Calculated properties

When Cu3InTiSe4 [P-43m] is calculated with MACE-MPA-0 (machine-learned potential), the max. Γ phonon freq. (computed cell) is 296.4 cm⁻¹. When Ca4Mg [I4/m] is calculated with DFT (PBEsol), the lowest q = 0 optical phonon frequency ν_opt (minus sign if imaginary) is 86.39 cm⁻¹. We ran SCAN on the (110) facet of rutile titanium dioxide [P4₂/mnm, #136] (13.0 Å thick film) and found that its E_vac − E_CBM is 5.35 eV. Measurements on TiO2 (rutile, P42/mnm) find an electron affinity of 3.9 eV (approximate). We ran r²SCAN+rVV10 on the lead cadmium sulfide Pb₂CdS₃ [Imm2, #44] and found that its electron effective mass m* is 0.24 m_0. We ran DFT (PBEsol) on Cu2Te2O5Cl2 [P-4] (remark: not the ground state) and found that its highest spin moment of any atom is 0.581 μ_B. Measurements on it find an ordered moment of 0.88 μB (single crystal, for Cu, 2 K, single-crystal neutron diffraction with polarimetry). When Bi substituting for Sb (4-fold site) in Sr2Pd4PSb3 [P-4m2] (1 in 12) is calculated with HISS, the density of states within about 0.4 eV of the Fermi energy is 0.382 states/eV per atom. When Ir4BiAs3S4 [R3] is calculated with DFT (PBEsol), the V/N is 16.9 A^3/atom. When a neutral copper interstitial in cesium iridium sulfide CsIrS₂ [P6₃/mmc, #194] (calculated in a cell of 32 atoms) is calculated with DFT-LDA, the calculated largest energy gap near the Fermi level is 0.830 eV and the calculated energy separation between the highest filled and lowest empty states is 0.000 eV.